With r2SCAN, we obtain for a neutral Pd_i center in Er1 Pd3 S4 (#223) (32-atom cell) a density of states within about 0.4 eV of the Fermi energy of 0.511 states/eV per atom, a spin polarization near E_F of -52.60 %, a total spin moment per cell of 10.91 Bohr magnetons and a largest local spin magnetic moment μ_spin of 2.698 Bohr magnetons.

Calculations on Pd1 Se6 Ta2 (#12) with r2SCAN+D3(BJ) yield a density of states within about 0.4 eV of the Fermi energy of 0.151 states/eV per atom.

Calculations on Ir1 Lu6 Te2 (#189) with PBEsol yield a density of states within about 0.4 eV of the Fermi energy of 0.855 states/eV per atom and a frequency of the highest optical mode at Γ in the computed cell of 139.5 1/cm.

With r2SCAN+SOC, we obtain for a neutral Pd_Ga center in Ba2 Ga1 Pd1 Rh1 (#129) (30-atom cell) a density of states within about 0.4 eV of the Fermi energy of 0.478 states/eV per atom.

Calculations on Al1 Co4 Y1 (#187) with PBEsol yield a density of states within about 0.4 eV of the Fermi energy of 1.108 states/eV per atom, a spin polarization near E_F of -51.19 % and a largest local spin magnetic moment μ_spin of 1.371 Bohr magnetons. Experiment gives Al1 Co4 Y1 (alloy, P6/mmm) an ordered moment of 1.5 μB (for Co, 2 K, powder neutron diffraction).

With HSEsol, we obtain for an Au_Pd center in Ba1 Ga2 La1 Pd2 (#164) (1 in 8) a density of states within about 0.4 eV of the Fermi energy of 0.647 states/eV per atom.

Calculations on a Nb_Mo center (site 1 of 3) in Hf1 Mo1 N2 (#149) (1 in 9) with r2SCAN yield a density of states within about 0.4 eV of the Fermi energy of 0.306 states/eV per atom.

Calculations on In substituting for V in B2 VRu (Pm-3m) (6.25% In) with PBEsol yield a density of states within about 0.4 eV of the Fermi energy of 1.421 states/eV per atom.

With BLYP, we obtain for a P_B center in B2 Rh5 Sc2 Ti1 (#127) (1 in 8) a density of states within about 0.4 eV of the Fermi energy of 0.358 states/eV per atom.

Calculations on Rb substituting for Ba (site 2 of 2) in 9R-BaRuO3 (R-3m) (1 in 6) with SOGGA yield a density of states within about 0.4 eV of the Fermi energy of 0.603 states/eV per atom.

With r2SCAN, we obtain for L11 PdAg (#166) a density of states within about 0.4 eV of the Fermi energy of 0.431 states/eV per atom.

Calculations on Ba substituting for Sr in Sr2Pt4AlSi3 (C222) (1 in 6) with PBEsol yield a density of states within about 0.4 eV of the Fermi energy of 0.548 states/eV per atom.

Calculations on ordered CoZnSn0.5Si0.25Ge0.25 (#44) with rSCAN yield a density of states within about 0.4 eV of the Fermi energy of 0.555 states/eV per atom.

With HSE06, we obtain for a neutral O_i center in Al1 Co1 Ta4 (#124) (24-atom cell) a density of states within about 0.4 eV of the Fermi energy of 0.549 states/eV per atom.

With PBEsol, we obtain for Al1 Co3 (#139) (remark: doubtful) a density of states within about 0.4 eV of the Fermi energy of 1.174 states/eV per atom.

With HSE06, we obtain for a neutral Hf_i center in As2 Ba1 Hf1 (#194) (32-atom cell) a density of states within about 0.4 eV of the Fermi energy of 0.235 states/eV per atom.

Calculations on Ba1 Bi4 In1 (#216) with r2SCAN+SOC (remark: doubtful) yield a density of states within about 0.4 eV of the Fermi energy of 0.468 states/eV per atom.

With rMS-RPBEl, we obtain for a neutral Ag vacancy (site 2 of 2) in PdAuAg6 (P-6m2) (24-atom cell) a density of states within about 0.4 eV of the Fermi energy of 0.299 states/eV per atom.

Calculations on a Na_Ir center in Ca5 Ir3 O12 (#189) (1 in 6) with r2SCAN yield a density of states within about 0.4 eV of the Fermi energy of 0.550 states/eV per atom.

Calculations on an Au_Cu center in Ag3 Cu1 (#129) (25% Au) with WC yield a density of states within about 0.4 eV of the Fermi energy of 0.273 states/eV per atom.

Calculations on SrRhGe3 (I4mm) with LAK yield a density of states within about 0.4 eV of the Fermi energy of 0.382 states/eV per atom.

With PBEsol, we obtain for RuRh2Ga3 (P-3m1) a density of states within about 0.4 eV of the Fermi energy of 0.270 states/eV per atom.

With r2SCAN+SOC, we obtain for a Eu_Ba center in Ba1 La1 Te2 (#160) (1 in 7) a density of states within about 0.4 eV of the Fermi energy of 0.580 states/eV per atom, a total spin moment per cell of 7.449 Bohr magnetons, a largest local spin magnetic moment μ_spin of 6.590 Bohr magnetons and a max. abs. orbital moment on a single atom of 0.102 Bohr magnetons.

Calculations on a C_N center (site 4 of 4) in N3 Ti5 V1 (#65) (1 in 12) with r2SCAN yield a density of states within about 0.4 eV of the Fermi energy of 0.511 states/eV per atom.

Calculations on Pt1 Rh2 S4 (#141) with r2SCAN+SOC yield a density of states within about 0.4 eV of the Fermi energy of 0.494 states/eV per atom.

With rev-vdW-DF2, we obtain for a neutral V_Al center (site 6 of 9) in Al3 Ni1 Pt1 (#156) (45-atom cell) a density of states within about 0.4 eV of the Fermi energy of 0.288 states/eV per atom.

Calculations on a neutral V_Pd center (site 2 of 5) in Hf1 Mn1 Pd14 (#123) (32-atom cell) with r2SCAN yield a density of states within about 0.4 eV of the Fermi energy of 0.936 states/eV per atom, a spin polarization near E_F of -8.48 %, a total spin moment per cell of 11.12 Bohr magnetons and a largest local spin magnetic moment μ_spin of 4.119 Bohr magnetons.

With r2SCAN, we obtain for N1 Nb1 Ta1 Zr1 (#99) a density of states within about 0.4 eV of the Fermi energy of 0.662 states/eV per atom.

Calculations on Nb13 Rh3 (#38) with HSE06 yield a density of states within about 0.4 eV of the Fermi energy of 0.640 states/eV per atom.

Calculations on a Re_V center in D022 VAl3 (1 in 9) with PBEsol yield a density of states within about 0.4 eV of the Fermi energy of 0.383 states/eV per atom.

With HSE06, we obtain for I substituting for Se in ZrGaSe (P4/nmm) (1 in 8) a density of states within about 0.4 eV of the Fermi energy of 0.292 states/eV per atom.

Calculations on a Hf_Mo center in Mo1 Ru1 Ta1 Ti1 (#216) (1 in 8) with r2SCAN+SOC yield a density of states within about 0.4 eV of the Fermi energy of 0.634 states/eV per atom.